When Bi4GeTe7 (P-3m1) is measured, the formation enthalpy is -191 kJ/mol. We ran BLYP on Bi4GeTe7 [P-3m1] (remark: it relaxed far from the starting structure) and found that its ΔHf is -0.20 eV per atom.

When cubic double perovskite Ba2YbTaO6 is calculated with r2SCAN+D4, the ΔHf is -3.43 eV per atom.

Experiment gives OsSb2 (Pnnm) a = 5.941, b = 6.687, c = 3.211 Å (diffraction, on the paper's own axes). When OsSb2 [Pnnm] is calculated with optB86b-vdW, the cell length a is 5.989 Å, the lattice constant b is 6.736 Å and the c-axis lattice parameter is 3.235 Å.

We ran PBE0 on MnWO4 [P2/c] and found that its modulus of elasticity in shear (isotropic) is 49.6 GPa, its isotropic Young's modulus is 133 GPa, its isotropic Poisson ratio ν is 0.336, its elastic tensor component C11 is 207 GPa, its elastic tensor component C12 is 89.7 GPa and its elastic tensor component C13 is 108 GPa.

In the lab, NaCaB5O6(OH)6·5H2O (P-1) shows a volume of 8.61 Å³/atom (diffraction). When NaCaB5O6(OH)6·5H2O [P-1] is calculated with AM05, the mean atomic volume is 8.4 Å³ per atom.

When SrCd2Sb2 (P-3m1) is measured, the volume is 30.04 Å³/atom (diffraction). When SrCd2Sb2 [P-3m1] is calculated with optB86b-vdW, the mean atomic volume is 30.3 Å³ per atom.

As measured, TlI (Pm-3m) has a volume of 36.99 Å³/atom (diffraction). We ran AM05 on CsCl-type TlI [Pm-3m] and found that its mean atomic volume is 37.0 Å³ per atom.

Measurements on EuF2 (Fm-3m) find a bulk modulus of 64.4 GPa (fluorite, 300 K, adiabatic, ultrasonic pulse). We ran BEEF-vdW on fluorite EuF2 and found that its K0 is 58 GPa.

In experiments on Ca2MgSi2O7 (P-421m), the C11 is 175 GPa (295 K, piezoelectric resonance) and the C13 is 66 GPa (295 K, piezoelectric resonance). When Ca2MgSi2O7 [P-421m] is calculated with SCAN, the modulus of elasticity in shear (isotropic) is 43.3 GPa, the isotropic Young's modulus is 113 GPa, the isotropic Poisson ratio ν is 0.307, the elastic tensor component C11 is 159 GPa, the elastic tensor component C12 is 93.1 GPa and the elastic tensor component C13 is 52.6 GPa.

Measurements on Er2CdS4 (Fd-3m) find a volume of 24.42 Å³/atom (diffraction). When Er2CdS4 spinel is calculated with SCAN, the mean atomic volume is 24.5 Å³ per atom.

Measurements on LaCuO2 (R-3m) find a = 3.833, c = 17.092 Å (delafossite). When 3R-LaCuO2 is calculated with optB86b-vdW, the cell length a is 3.837 Å and the c-axis lattice parameter is 16.966 Å.

We ran PET-OMATPES (a learned potential that was trained on r2SCAN), at its own relaxed structure and not DFT's on Heusler Pd2TiSn and found that its ΔHf is -0.61 eV per atom.

In experiments on K2Cd(CN)4 (Fd-3m), a = 12.87 Å (H1_1 (spinel type), diffraction). When K2Cd(CN)4 [Fd-3m] is calculated with HSE06, the cell length a is 12.974 Å.

When LiZnN (F-43m) is measured, the band gap is 1.98 eV (photoacoustic spectroscopy). We ran B3LYP on LiZnN [F-43m] (on the r2SCAN structure) and found that its theoretical bandgap is 2.33 eV.

When Heusler Rh2MnSn [Fm-3m] is calculated with MACE-MPA-0 (a learned potential that was trained on PBE), at its own relaxed structure and not DFT's, the ΔHf is -0.45 eV per atom.

In the lab, Cs2AgVS4 (Fddd) shows a = 5.846, b = 13.943, c = 24.241 Å (on the paper's own axes). When Cs2AgVS4 [Fddd] is calculated with BEEF-vdW, the cell length a is 5.952 Å, the lattice constant b is 14.433 Å and the c-axis lattice parameter is 24.962 Å.

We ran HSE06 on IrSe2 [Pnma] (on the r2SCAN structure) and found that its theoretical smallest direct band-gap energy Eg,dir is 1.01 eV.

When Gd3Ga5O12 garnet is calculated with vdW-DF-cx, the ΔHf is -2.63 eV per atom.

Measurements on NaCl (Fm-3m) find a formation enthalpy of -411.3 kJ/mol (cubic, 298 K). We ran r2SCAN+D3 on rock-salt NaCl [Fm-3m] and found that its ΔHf is -2.17 eV per atom.

When Ba2HgS5 (Pnma) is measured, a = 12.19, b = 8.677, c = 8.371 Å (293 K, diffraction, on the paper's own axes). We ran MS2 on Ba2HgS5 [Pnma] and found that its cell length a is 12.201 Å, its lattice constant b is 8.720 Å and its c-axis lattice parameter is 8.402 Å.

When CeCu2Si2 (I4/mmm) is measured, the bulk modulus is 120 GPa. We ran vdW-DF-cx on CeCu2Si2 [I4/mmm] and found that its K0 is 125 GPa.

As measured, CaMg(CO3)2 (R-3) has a bulk modulus of 94 GPa (dolomite). When dolomite CaMg(CO3)2 is calculated with PBEsol, Reuss's bound, as under hydrostatic pressure, the K0 is 90 GPa.

We ran PBE+D3 on CaB3O3(OH)5·4H2O [P21/c] and found that its ΔHf is -1.60 eV per atom.

When KAg11V4O16 [Pbca] is calculated with PBE+D3, the cell length a is 10.446 Å, the lattice constant b is 16.525 Å and the c-axis lattice parameter is 10.603 Å.

We ran r2SCAN with independent particles and G0W0's gap on Bi12GeO20 [I23] (on the r2SCAN structure) and found that its electronic dielectric constant is 5.28.

When cubic perovskite RbCoF3 is calculated with PBE+U, the highest zone-center phonon frequency with LO-TO splitting is 427 cm^-1.

As measured, NaF (Fm-3m) has a shear modulus of 31.3 GPa (298 K, Hill average of single-crystal elastic constants, ultrasonic), a Young's modulus of 79.01 GPa (single crystal), a Poisson's ratio of 0.24 (cubic, 293 K, polycrystal average from single-crystal data), a C11 of 97 GPa (cubic, single crystal, 298 K) and a C12 of 24.59 GPa (300 K). We ran r2SCAN on rock-salt NaF [Fm-3m] and found that its modulus of elasticity in shear (isotropic) is 35.5 GPa, its isotropic Young's modulus is 87.6 GPa, its isotropic Poisson ratio ν is 0.232, its elastic tensor component C11 is 119 GPa, its elastic tensor component C12 is 22.3 GPa and its elastic tensor component C13 is 22.3 GPa.

Experimentally, Th2S3 (Pnma) has a formation enthalpy of -258.6 kcal/mol (298 K, solution calorimetry). We ran HSE06 on Th2S3 [Pnma] and found that its ΔHf is -2.17 eV per atom.

When tetragonal Na3PS4 [P-421c] is calculated with BLYP, the highest zone-center phonon frequency with LO-TO splitting is 514 cm^-1.

In the lab, CoBr2 (P-3m1) shows a bulk modulus of 24.9 GPa. When CdI2-type CoBr2 is calculated with r2SCAN0, Reuss's bound, as under hydrostatic pressure, the K0 is 10 GPa.

When LiClO4 [Pnma] is calculated with rev-vdW-DF2, the theoretical bandgap is 5.79 eV.

Experiment gives CuRh2S4 (Fd-3m) a = 9.72 Å (spinel). When spinel CuRh2S4 [Fd-3m] is calculated with r2SCAN+rVV10, the cell length a is 9.767 Å.